Q: What does HISS give for the (100) surface of Cs2OsO2Cl4 in I4/mmm (10.8 Å film)?
A: The calculated energy gap is 3.9 eV.

Q: What does HSE06 give for a Pd5In2Ge(1 0 0) slab in Pbam, #55 (5.6 Å film)?
A: The calculated energy gap is 0.0 eV.

Task: estimate the HSE06 result for a Pd2Ni2AgIn5(11-20) slab in P3m1, #156 (8.8 Å film).
Answer: calculated energy gap 0.0 eV

Task: estimate the HSEsol result for an ordered SrS0.8Se0.2(1 0 0) slab in C2/m, #12 (12.3 Å film).
Answer: calculated energy gap 1.7 eV

Task: estimate the HSE06 result for NaCdAs in Pnma.
Answer: calculated energy gap 0.3 eV

Q: What does HSE06 give for a lanthanum scandate(0 0 1) slab in P21/m, #11 (19.2 Å film)?
A: The calculated energy gap is 4.8 eV.
In experiments on bulk LaScO3 (Pnma), the band gap is 6.0 eV (onset of optical conductivity).

Task: estimate the HSE06 result for Rb2Al2Se3S in P1, #1.
Answer: calculated energy gap 3.8 eV

Task: estimate the r²SCAN result for Ga3Fe5N in I4mm.
Answer: calculated energy gap 0.0 eV

Task: estimate the r²SCAN result for MgZn2NiO4 in Cmmm, #65.
Answer: calculated energy gap 2.0 eV

Q: What does vdW-DF3-opt2 give for a Ti4SnPN2(11-20) slab in P-6m2, #187 (7.8 Å film)?
A: The calculated energy gap is 0.0 eV.

Q: What does HSEsol give for Ag2SiTe3 in Cm, #8?
A: The calculated energy gap is 0.0 eV.

Task: estimate the HISS result for the (11-20) surface of Rb2YScS4 in P-3m1 (9.8 Å film).
Answer: calculated energy gap 3.4 eV